Computed values

Crystal, Symmetry, System, Method, Remark, Result, experimental value
barium palladium sulfide BaPd2S4, "P2_1/m, No. 11", "bands: r2scan, direction: fastest, kelvin: 300, field: 20, length: 50", Monte Carlo on r²SCAN's valleys, with imaginary phonons left out, maximum drift velocity of electrons 0.51 10⁷ cm/s; field at which electrons reach 90% of their maximum velocity 120 kV/cm; drift velocity of electrons at 20 kV/cm 0.11 10⁷ cm/s; mean energy of electrons at 20 kV/cm 0.044 eV; mean velocity of electrons over their first 50 nm at 20 kV/cm 0.11 10⁷ cm/s; electron mobility along the field by Monte Carlo 57 cm²/(V s), -
Cu-Al compound CuAl, "Pm-3m, No. 221", (211) face, DFT (r2SCAN), -, work function 4.6 eV, -
MgCd2Se2S, "Cmc2_1, No. 36", -, DFT (r2SCAN), -, lattice thermal conductivity in its best direction at 300 K by the Boltzmann equation in r2SCAN 4.89 W/(m K), -
cubic La2O3, Ia-3, -, DFT (r2SCAN), -, static dielectric constant 17, "La2O3 (Ia-3): static permittivity 17 (film, electrical measurement)"
tetradymite (Bi2Te2S), -, temperature: 300, Boltzmann equation in the hybrid HSE06+D3, -, "mean width of the phonons, as a share of their frequency, at 300 K by the Boltzmann equation in HSE06 2.14 %; share of the lattice thermal conductivity that is tunnelling between modes at 300 K by the Boltzmann equation in HSE06 4.34 %", -
cadmium orthosilicate (Cd2SiO4), "R-3, No. 148", "gap: HSE06, wavelength: 589, thickness: 500", "r²SCAN with independent particles and HSE06's gap, where absorption reaches 1 per μm", 0.64 eV above the gap, photon energy at which absorption reaches 1 per μm 4.05 eV, -
Pd8GeTe2, "R3c, No. 161", -, "r²SCAN, harmonic", -, root-mean-square displacement of Te along one axis at 298 K by r2SCAN 0.0948 Å, -
PrSbTe, "P4/nmm, No. 129", -, "Meep, on r²SCAN", -, wire-grid extinction ratio at 365 nm 29.7 dB; wire-grid transmittance at 365 nm 65 %, -
scandium metaphosphate (ScP3O9), "Cc, No. 9", -, hybrid DFT (HSE06), -, computed least direct gap 7.41 eV, -
Li4OsO5, I4/m, -, DFT (r2SCAN), -, bulk modulus 91 GPa, -
Ho-Rh-Tl compound Ho4RhTl, "F-43m, No. 216", (100) face, DFT (r2SCAN), -, surface energy 1.3 J/m2, -
ordered Mg0.5Zn0.5S, "P-4m2, No. 115", "donors: 5, acceptors: 5, bias: 0.3, share: 32", "Kwant, on bands from HSE06's form (at 32% exact exchange) with spin-orbit coupling", -, tunnelling current at a reverse bias of 0.3 V -5.45 log₁₀ of A/cm², -